Calculated properties

Formula & Space group & Case & Method & Remark & Result & expt. \\
\hline
trigonal RuCu2Al & P-3m1 & - & r²SCAN & doubtful & mean Fermi velocity 3.225 10⁵ m/s & - \\
cubic W & Im-3m & - & GGA-PBE & - & bulk modulus 309 GPa & bulk modulus 323 GPa (298 K) \\
tetragonal CsSnP & P4/nmm & - & r²SCAN+D3(BJ) & - & electron effective mass 1.15 m_e & - \\
ZnCu & R-3m & - & WC & - & density of states within about 0.4 eV of the Fermi level 0.240 states/eV per atom & - \\
tetragonal BaCu2Se2 & I4/mmm & - & r²SCAN & - & density 6.518 g/cm³; mean distance to the nearest neighbour 2.680 Å; lattice constant a 4.040 Å; lattice constant c 13.18 Å; mean distance from the Se site to its 4 nearest neighbours 2.504 Å & a = 4.04, c = 13.185 Å (diffraction) \\
cubic Ca3CdO4 & Pm-3m & - & GGA-PBEsol & - & electron effective mass 0.23 m_e & - \\
hexagonal ordered Si0.5Ge0.5 & P-6m2 & under biaxial strain of -3.6% in the (10-10) plane & WC & - & volume 20 Å³/atom & - \\
body-centered tetragonal In & - & +3% strain applied along the [100] axis & AM05 & doubtful & energy relative to the unstrained cell -0.722 meV/atom & - \\
GeIn & Pm-3m & on the lattice of PdIn & GGA-PBEsol & - & density of states within about 0.2 eV of the Fermi level 0.447 states/eV per atom; mean Fermi velocity 13.87 10⁵ m/s; Drude plasma energy (mean over directions) 12.85 eV; resistivity times mean free path, ρλ (mean over directions) 4.794 10⁻¹⁶ Ω m² & - \\
alpha-MoB2 & P6/mmm & under 10 GPa pressure & GGA-PBEsol & - & density of states within about 0.2 eV of the Fermi level 0.467 states/eV per atom; mean Fermi velocity 6.748 10⁵ m/s; shear modulus (Hill average) 184.6 GPa; Young's modulus (Hill average) 472.9 GPa; elastic constant C11 667.8 GPa; elastic constant C12 166.7 GPa & MoB2 (phase not stated) at ambient pressure: Young's modulus 569 GPa \\
B2 RhAl & Pm-3m & -1.5% uniaxial strain along [111] & WC & - & density of states within about 0.2 eV of the Fermi level 0.265 states/eV per atom; mean Fermi velocity 5.228 10⁵ m/s; energy relative to the unstrained cell 2.846 meV/atom; uniaxial stress, positive in tension -4.824 GPa & - \\
zincblende ZnSe & - & -2% strain applied along the [111] axis & GGA-PBEsol & - & shear modulus (Hill average) 28.68 GPa; Young's modulus (Hill average) 75.52 GPa; energy relative to the unstrained cell 3.099 meV/atom; Poisson's ratio (Hill average) 0.317; longitudinal speed of sound in a polycrystal 4.440 km/s & unstrained ZnSe (F-43m): shear modulus 29.1 GPa, Young's modulus 67.2 GPa (polycrystal, 298 K, chemical vapour deposited), Poisson's ratio 0.29, longitudinal speed of sound 4.27 km/s (298 K) \\
B1 KCl & - & - & r²SCAN & - & bulk modulus 18 GPa & bulk modulus 17.4 GPa (rocksalt, 293 K) \\
cubic BaSnO3 & Pm-3m & at 10 GPa & GGA-PBEsol & - & Poisson's ratio (Hill average) 0.260; longitudinal speed of sound in a polycrystal 6.800 km/s; transverse speed of sound in a polycrystal 3.873 km/s; elastic Debye temperature 541.2 K & BaSnO3 (Pm-3m) at ambient pressure: longitudinal speed of sound 6.373 km/s (polycrystal, 95% dense, ultrasonic pulse-echo), transverse speed of sound 3814 m/s (ceramic, 95% dense, ultrasonic pulse-echo); BaSnO3 (cubic, Pm-3m) at ambient pressure: Poisson's ratio 0.22 (ceramic), Debye temperature 522 K (ceramic, from elastic constants, about 95% dense, ultrasonic pulse-echo) \\
wurtzite ZnS & - & under biaxial strain of -3% in the (11-20) plane & HSE06@PBE & - & theoretical smallest direct gap 3.595 eV & unstrained ZnS (2H, P63mc): band gap 3.91 eV (2 K, gap at Gamma) \\
antifluorite K2Se & Fm-3m & at 1 GPa & r²SCAN & - & theoretical band gap 2.7 eV & - \\